When the neutral Ge vacancy (VGe) in GeSi2O6 in C2 (36-atom cell) is calculated with r2SCAN+rVV10, the total spin moment m_s of the cell is 4 μ_B and the maximum spin magnetic moment on a single atom is 0.689 μ_B.
When the (110) surface of zinc-blende CdS in F-43m (12.4 Å film) is calculated with PW91, the calculated E_g is 1.57 eV. As measured, bulk CdS (sphalerite, F-43m) has a band gap of 2.42 eV (298 K).
When MnSnGe in P4/nmm is calculated with SevenNet-0 (machine-learned potential) (remark: not the ground state), the mean atomic volume is 17.7 Å³/atom.
We ran PET-OMat-S (machine-learned potential) on Al5GaP6 in P31m and found that its ΔE_f is -0.59 eV atom⁻¹.
We ran HSE06@PBE on the ordered Ga0.25Al0.75N(010) surface in Cm (6.3 Å film) and found that its E_vac − E_CBM is 2.94 eV.
When a (101)-oriented film of Th2Al (about 9 Å thick) is calculated with GGA-PBEsol, the electron work function is 3.35 eV.
When ordered Zr0.5Ti0.5Si0.5Ge0.5 in P2_1/m is calculated with PW91, the calculated E_g is 0.00 eV.
When the (100) surface of GaAlN2 in Pmn21 (9.4 Å film) is calculated with GGA-PBE, the ionisation energy is 5.87 eV.
When ordered BiSbS0.5Te0.5Se2 in Pm is calculated with PBE+D3, the electron effective mass is 0.26 mₑ.
When Pd2Pt2GeSi3 in Pm is calculated with PET-OMat-S (machine-learned potential), the bulk modulus B_0 is 149 GPa.
When the (100) surface of WGeSi in I4mm (8.1 Å film) is calculated with optB88-vdW, the electron work function is 4.92 eV.
We ran GGA-PBEsol on the ordered In0.5Ga0.5Bi(11-20) surface in P3m1 (9.2 Å film) and found that its surface energy γ is 0.28 J/m^2.
We ran PET-OMAD-S+D3(BJ) (machine-learned potential) on TaNb2P3 in C2 and found that its ΔE_f is -1.13 eV atom⁻¹.
We ran GGA-PBE on the neutral Na vacancy (VNa) in NaCuSe in Cmme (under +0.8% of biaxial strain in the (110) plane, 24-atom cell) and found that its mean radial shift ⟨Δr⟩ of the defect's first neighbours (negative if inward) is -0.035 Å and its max. displacement of host atoms is 0.090 Å.
We ran GGA-PBEsol on ordered Al0.25In0.75P0.25As0.75 in Pm and found that its mass density is 5.006 g/cm³, its mean NN distance is 2.506 Å, its a-axis length is 6.877 Å, its lattice parameter b is 4.186 Å, its c-axis lattice parameter is 7.225 Å and its conventional unit-cell parameter β is 90.06 degrees.
When a 2D slab of ordered Hf0.5Zr0.5S1.25Se0.75 in Cm (2 layers) is calculated with r²SCAN, the E_vac − E_CBM is 5.30 eV.
We ran LDA on substitutional Si on the Al site (SiAl) in ordered In0.5Al0.5N in P3m1 (1 in 9) and found that its a-axis length is 3.272 Å, its c-axis lattice parameter is 5.444 Å, its ⟨d_NN⟩ (dopant site, 4-fold coordination) is 1.813 Å and its volumetric strain based on volume per atom is -0.050 %.
When Sr2CaGa3Ge3H3 in R3 is calculated with SevenNet-0+D3(BJ) (machine-learned potential), the transverse elastic wave velocity in the polycrystal is 1.803 km/s and the Debye temperature (elastic) is 230.0 K.
When copper gallium sulfide in P3m1 is calculated with MACE-MPA-0 (machine-learned potential) (remark: without LO-TO splitting), the top zone-centre optical mode is 353 1/cm. In the lab, CuGaS2 (chalcopyrite, I-42d) shows a highest zone-centre phonon of 372 cm⁻¹ (Raman spectroscopy).
We ran r²SCAN on the WZ indium phosphide(11-20) surface (8.4 Å film) and found that its E_vac − E_CBM is 3.76 eV. As measured, InP (F-43m) has an electron affinity of 4.35 eV.
When CoNiCu2 in I-4m2 is calculated with SevenNet-0 (machine-learned potential), the lowest q = 0 optical phonon frequency ν_opt (minus sign if imaginary) is 141.7 1/cm.
When the HfZr2Ni3Al3(010) surface in Amm2 (11.8 Å film) is calculated with GGA-PBEsol, the surface energy γ is 2.33 J/m^2.
When the neutral Al vacancy (VAl) in aluminum antimonide in F-43m (54-atom cell, Sb-rich) is calculated with r²SCAN (remark: doubtful: it includes the strain energy of another functional's geometry), the E_f is 2.45 eV.
We ran GGA-PBEsol on P substituting for B (6-fold site) in FeB4 in Pnnm (6.25% P) and found that its a-axis length is 4.642 Å, its lattice parameter b is 5.337 Å, its c-axis lattice parameter is 2.996 Å, its mean distance between the dopant and the closest atom is 1.882 Å and its volumetric strain based on volume per atom is 5.005 %.